DFT results

Calculations on BaCaSn3O8 (Cm) with r2SCAN yield an E_form of -2.28 eV per atom.

In the lab, CaCd2Sb2 (P-3m1) shows a volume of 28.44 Å³/atom (diffraction). Calculations on CaCd2Sb2 (P-3m1) with PBEsol yield a V/N of 27.9 Å3/atom.